DFT (PBEsol) run on Ag₂TaNbO₆ in No. 148, -1% uniaxial strain along [0001] finished: average volume per atom = 12 Å³ per atom
PET-OMAD-S+D3(BJ) (machine-learned potential) run on HfCl4 in P2/c, +1% uniaxial strain along [001] finished: average volume per atom = 26 Å³ per atom; vs experimental value: unstrained HfCl4 (P2/c): volume 27.35 Å³/atom (diffraction)
DFT-LDA run on LiScAuSn in No. 216 finished: average volume per atom = 18 Å³ per atom
rev-vdW-DF2 run on TiSn2S3Se3 in Cm finished: average volume per atom = 24 Å³ per atom
DFT (PBE) run on rutile WO₂ in No. 136 finished: average volume per atom = 11 Å³ per atom; vs experimental value: WO2 (P21/c): volume 11.09 Å³/atom (diffraction)
DFT-LDA run on Al₃InN₄ in No. 215 finished: average volume per atom = 11 Å³ per atom
PBE+D3(BJ) run on Sb₂STe₂ in No. 160 finished: average volume per atom = 28 Å³ per atom
DFT-LDA run on Sn4S7Te in R3m, +2% biaxial strain in the (0001) plane finished: average volume per atom = 24 Å³ per atom
PET-OMAD-S (machine-learned potential) run on TaWN in No. 156 finished: average volume per atom = 13 Å³ per atom
PET-MAD-S 1.6 (machine-learned potential) run on ScTe in No. 225 finished: average volume per atom = 25 Å³ per atom; vs experimental value: ScTe (P63/mmc): volume 24.71 Å³/atom (293 K, diffraction)
PET-OMAD-S (machine-learned potential) run on TiTe₂ in No. 227 finished: average volume per atom = 26 Å³ per atom; vs experimental value: TiTe2 (P-3m1): volume 26.76 Å³/atom (diffraction)
DFT (PBE) run on AgCuAu₂ in No. 123 finished: average volume per atom = 16 Å³ per atom
MACE-MPA-0 (machine-learned potential) run on Cu2CeYSe4 in C2/m finished: average volume per atom = 26 Å³ per atom
DFT (PBEsol) run on Zr₂NbCN₂ in No. 71 finished: average volume per atom = 12 Å³ per atom
DFT (PBEsol) run on Na4Sb3Br3 in Cm finished: average volume per atom = 33 Å³ per atom
r2SCAN meta-GGA run on Y₆ScInN₈ in No. 12, +3% uniaxial strain along [100] finished: average volume per atom = 14 Å³ per atom
GFN1-xTB (tight binding) run on CSi₅ in No. 156 finished: average volume per atom = 18 Å³ per atom
r2SCAN meta-GGA run on Ta2Al3C4 in P63/mmc finished: average volume per atom = 11 Å³ per atom
GFN1-xTB (tight binding) run on Ag₃CuI₄ in No. 166 finished: average volume per atom = 28 Å³ per atom
SevenNet-0 (machine-learned potential) run on IrCo3GeSi3 in R3 finished: average volume per atom = 12 Å³ per atom
DFT (PBEsol) run on alpha-quartz GeO2 in P3121 finished: average volume per atom = 14 Å³ per atom; vs experimental value: volume 13.53 Å³/atom (diffraction)
DFT (PBEsol) run on beta-MoGe₂ in No. 139, +1% biaxial strain in the (001) plane finished: average volume per atom = 15 Å³ per atom; vs experimental value: unstrained MoGe2 (Pnma): volume 15.65 Å³/atom (diffraction)
PBE+D4 run on MgI₂ in No. 166 finished: average volume per atom = 34 Å³ per atom; vs experimental value: MgI2 (P-3m1): volume 34.18 Å³/atom (150 K, diffraction)
DFT (PBEsol) run on Ag₂CuSn in No. 6 finished: average volume per atom = 17 Å³ per atom
GFN1-xTB (tight binding) run on Ti₅SiN₈ in No. 82, +2% uniaxial strain along [100] finished: average volume per atom = 11 Å³ per atom
MACE-MPA-0 (machine-learned potential) run on B11 TiAg finished: average volume per atom = 17 Å³ per atom; vs experimental value: TiAg (P4/mmm): volume 17.17 Å³/atom (diffraction)
DFT-LDA run on CdZnGe4O10 in Amm2, -1.6% biaxial strain in the (001) plane (remark: doubtful: it relaxed to a cell whose proportions differ from the given one's by over 8%) finished: average volume per atom = 11 Å³ per atom
DFT (PBEsol) run on CoCuAl₃ in No. 107, -1% biaxial strain in the (001) plane finished: average volume per atom = 13 Å³ per atom
DFT (PBE) run on fcc Co finished: average volume per atom = 11 Å³ per atom; vs experimental value: volume 11.13 Å³/atom (diffraction)
DFT (PBEsol) run on NaBaNbBiO6 in F-43m, at 16 GPa finished: average volume per atom = 13 Å³ per atom
DFT (PBEsol) run on Ca₂CuO₂Cl₂ in No. 139, -1.2% biaxial strain in the (001) plane finished: average volume per atom = 16 Å³ per atom; vs experimental value: unstrained Ca2CuO2Cl2 (I4/mmm): volume 15.99 Å³/atom (diffraction)
MEAM (force field) run on MnCo₇ in No. 35, +3% uniaxial strain along [100] finished: average volume per atom = 11 Å³ per atom